DFT (LDA) predicts that In2Ni2BiSb (space group P-4m2) has a density of states within about 0.4 eV of the Fermi energy of 0.453 states/eV per atom and a maximum phonon frequency at Γ (simulation cell) of 193.3 cm-1.
MACE-MPA-0 (machine-learned potential) predicts that Na2PbGeCl6 (space group No. 146) has a polycrystalline shear modulus in the Voigt-Reuss-Hill approximation of 5.85 GPa, a Young's modulus (Voigt–Reuss–Hill average) of 14.51 GPa, an elastic constant C11 of 18.35 GPa, an elastic constant C12 of 7.37 GPa, an elastic constant C13 of 4.71 GPa and an elastic constant C33 of 14.64 GPa.
When SrTiO3 (cubic, Pm-3m) is measured, the refractive index is 2.38 (at 656.3 nm). HSE06+BSE predicts that SrTiO3 (strontium titanate) (space group No. 161) has a ground-state direct-exciton binding energy of 0.487 eV and a real part of the complex refractive index at 589 nm with excitonic effects of 2.473.
DFT-PBEsol gives ordered Hf1.5Ti0.5Rh (space group No. 123) an elastic constant C33 of 216.5 GPa, an elastic constant C44 of 63.88 GPa, an orientationally averaged unscreened plasma frequency of 3.907 eV, a Drude plasma frequency for light polarized in the basal plane of 4.391 eV, an unscreened plasma frequency along c of 2.691 eV and a bulk resistivity × MFP, directional mean of 12.22 10⁻¹⁶ Ω m².
r²SCAN-L predicts that RbMgSbI6 (space group No. 149) (remark: doubtful) has a hole effective mass (harmonic mean over directions) of 3.997 m_0.
DFT (LDA) gives MgTe (magnesium telluride) (space group No. 166) (+1% biaxial strain in the (0001) plane, other dimensions held) (remark: without LO-TO splitting) a highest phonon wavenumber at q = 0 (without LO–TO splitting) of 260 cm-1.
DFT (r2SCAN) predicts that AuSn2In (space group No. 119) (on the lattice of AuAg2In) has an average distance from each atom to its closest neighbor of 2.937 Å and an average distance from the Sn site to its 12 nearest neighbors of 2.962 Å.
Measurements on BBr3 (P63/m) at ambient pressure find a volume of 30.65 Å³/atom (diffraction). r²SCAN+D3(BJ) gives BBr3 (space group P63/m) (at 3 GPa) a mean atomic volume of 24.9 Å^3/atom.